r2SCAN+rVV10 gives Pa1 Sb2 (P4/nmm) a number of electrons in occupied 6d states per Pa atom of 3.1, a number of electrons in occupied 5f states per Pa atom of 1.7, an E$_F$-referenced center of mass of the occupied Pa 5f partial DOS of -1.19 eV, a number of electrons in occupied 5s states per Sb atom of 1.5, an E$_F$-referenced center of mass of the occupied Sb 5s partial DOS of -9.48 eV and a number of electrons in occupied 5p states per Sb atom of 3.2.
In the lab, GeTe2O6 (P21/c) shows a volume of 14.81 Å³/atom (293 K, diffraction). DFT (r2SCAN) gives GeTe2O6 (C2/c) a mean atomic volume of 21.1 A^3/atom.
r2SCAN+U predicts that Ni1 O6 Os1 Sr1 (P312) has a hole effective mass in the ab plane of 2.3 m_e and a hole effective mass along c of 14 m_e.
DFT (r2SCAN) gives Mg1 Ni1 Sc1 (Cmcm) a 11 component of the elastic stiffness tensor in Voigt notation of 99.5 GPa, a 12 component of the elastic stiffness tensor in Voigt notation of 33.7 GPa, a 13 component of the elastic stiffness tensor in Voigt notation of 66.0 GPa, a 22 component of the elastic stiffness tensor in Voigt notation of 87.3 GPa, a 23 component of the elastic stiffness tensor in Voigt notation of 56.5 GPa and a 33 component of the elastic stiffness tensor in Voigt notation of 86.5 GPa.
DFT (r2SCAN) gives aravaipaite (Pb$_3$AlF$_9$·H$_2$O) (P-1) a number of electrons in occupied 2p states per O atom of 5.0, a band center ε_2p − E$_{VBM}$ of occupied O states of -3.56 eV, a number of electrons in occupied 1s states per H atom of 0.3, a band center ε_1s − E$_{VBM}$ of occupied H states of -6.58 eV, a number of electrons in occupied 2p states per F atom of 5.6 and a band center ε_2p − E$_{VBM}$ of occupied F states of -2.73 eV.
DFT (r2SCAN) predicts that As3 Sc5 (Pnma) has a mean atomic volume of 19.8 A^3/atom.
r2SCAN+SOC predicts that Br2 Li5 N1 (Immm) has a r2SCAN band gap with spin-orbit coupling of 2.73 eV.
DFT (r2SCAN) predicts that Cu1 Pt1 Ru1 Ta1 (F-43m) has a reflectance (λ = 450 nm) of 57 %, a reflectance (λ = 550 nm) of 49 %, a reflectance (λ = 633 nm) of 51 % and a reflectance (λ = 650 nm) of 51 %.
r2SCAN+rVV10 predicts that Mn1 S4 Ta1 (C2/m) has an average volume of manganese atoms by Bader partitioning of 9.5 Å3, an average volume of tantalum atoms by Bader partitioning of 11.8 Å3 and an average volume of sulfur atoms by Bader partitioning of 24.1 Å3.
r2SCAN+U predicts that Sr2NpHfO6 (C2/m) has a magnetic moment per atom of 0.00 μ_B/atom.
hybrid DFT (HSE06) predicts that C$_4$H$_8$Br$_2$CdO$_4$Pb$_2$ (P-1) has a calculated E$_g$ (direct) of 4.42 eV, a calculated E$_g$^SOC of 4.08 eV and a calculated minimum direct band gap with spin-orbit coupling of 4.18 eV.
DFT (r2SCAN) gives In3 Ni1 Ru2 Sc3 (P-62m) a bulk modulus B$_0$ of 117 GPa.
DFT (r2SCAN) gives CaLaAu10 (Pmmm) an ε$_2$^inter(3 eV) of 7.7 and an ε$_2$^inter(5 eV) of 5.7.
r2SCAN+rVV10 shifted to the HSE06 gap gives SnSbS2Br (P21/m) a static index of refraction (electronic only) of 2.68, an optical permittivity ε$_{opt}$ of 7.19, a real refractive index (589 nm) of 3.01, an optical birefringence (λ → ∞) of 0.121, a birefringence Δn at 589 nm of 0.155 and an optical absorption edge at 1 μm⁻¹ (direct transitions only) of 2.25 eV.
r2SCAN+rVV10 predicts that NaGeAsSe3 (P21/m) has an electron effective mass m* of 0.23 m_e.
r2SCAN shifted to the HSE06 gap+SOC gives Cs6Po2Se (Immm) a static index of refraction (electronic only) of 1.99, an optical permittivity ε$_{opt}$ of 3.96, a real refractive index (589 nm) of 2.26, an optical birefringence (λ → ∞) of 0.007, a birefringence Δn at 589 nm of 0.016 and an optical absorption edge at 1 μm⁻¹ (direct transitions only) of 2.14 eV.
DFT (r2SCAN) predicts that Ca1 Pt1 Sb1 (Pnma) has an ε$_2$^inter(3 eV) of 11 and an ε$_2$^inter(5 eV) of 6.6.
r2SCAN+rVV10 predicts that C$_{14}$H$_{11}$LiO$_4$ (P-1) has an electric field gradient V$_{zz}$ at Li of 0.026 ×10²¹ V/m², a Li-site field-gradient asymmetry parameter of 0.83, a Li quadrupolar coupling magnitude of 0.025 MHz and a max. NQR freq. (Li) of 0.014 MHz.
DFT (r2SCAN) gives Ag1 In1 Sc2 (Fm-3m) a G of 39.9 GPa, a Young's modulus E of 103 GPa, a Poisson ratio of 0.29, a density of 6.10 g cm⁻³, a bulk modulus of 81.5 GPa and a universal elastic anisotropy index of 0.93.
DFT (r2SCAN) predicts that Cs1 K1 O3 Pb1 (Cmcm) has an electron effective mass m* of 0.52 m_e.
DFT (r2SCAN) gives Ga1 Ge3 La2 Pt4 (P-4m2) a DOS at the Fermi level of 0.50 per eV per atom.
DFT (r2SCAN) predicts that Pt3 Si1 (P2$_1$/m) has a width of the photon-energy range with hyperbolic dispersion of 0.00 eV and an average interband dielectric loss factor ε″ over the 800–2500 nm band of 39.
DFT (r2SCAN) gives Mo3 Nb1 (Fm-3m) a 11 component of the elastic stiffness tensor in Voigt notation of 452 GPa, a 12 component of the elastic stiffness tensor in Voigt notation of 148 GPa and a 44 component of the elastic stiffness tensor in Voigt notation of 83.8 GPa.
r2SCAN+U gives As1 Fe1 O4 (I-4) a mean Fe spin magnetic moment including the spin polarization it induces of 5 μ_B.
r2SCAN+U shifted to the HSE06 gap predicts that Mg1 O4 V2 (I4$_1$/a) has an ordinary refractive index at 589 nm of 2.13 and an index of refraction for c-polarized light (589 nm) of 2.28.
DFT (r2SCAN) predicts that Cr2 Cs1 O8 Pr1 (P-3m1) (remark: 4f levels left out) has a calculated E$_g$ of 3.02 eV.
DFT (r2SCAN) predicts that B1 N1 Ni1 Y1 (P4/nmm) has a 11 component of the elastic stiffness tensor in Voigt notation of 304 GPa, a 12 component of the elastic stiffness tensor in Voigt notation of 151 GPa, a 13 component of the elastic stiffness tensor in Voigt notation of 112 GPa, a 33 component of the elastic stiffness tensor in Voigt notation of 386 GPa, a 44 component of the elastic stiffness tensor in Voigt notation of 110 GPa and a 66 component of the elastic stiffness tensor in Voigt notation of 156 GPa.
r2SCAN+rVV10 predicts that Ba12 Fe1 S20 Si3 (Pm) has a magnetic moment per atom of 0.00 μ_B/atom.
DFT (r2SCAN) predicts that Ge3 Hf3 V2 (P6$_3$/mcm) has a mean atomic volume of 16.9 A^3/atom.
DFT (r2SCAN) gives Ga2 La2 Sr1 Zn2 (R-3m) an average interband dielectric loss factor ε″ over the 800–2500 nm band of 33.
r2SCAN+U predicts that Ba3PuTi2O9 (P-3m1) has a ΔH$_f$ of -3.39 eV atom⁻¹.
r2SCAN+rVV10 shifted to the HSE06 gap predicts that K2 S2 Se1 Si1 (C2/m) has an optical absorption edge at 1 μm⁻¹ (direct transitions only) of 4.10 eV, a calculated onset energy in excess of the band gap E$_g$ of 0.75 eV, an optical absorption edge at 10 μm⁻¹ (direct transitions only) of 4.63 eV, a direct absorption coefficient at 589 nm of 0.00 per μm and an ideal solar conversion efficiency of a 0.5 micron thick PV cell without phonon-assisted absorption of 0.1 %.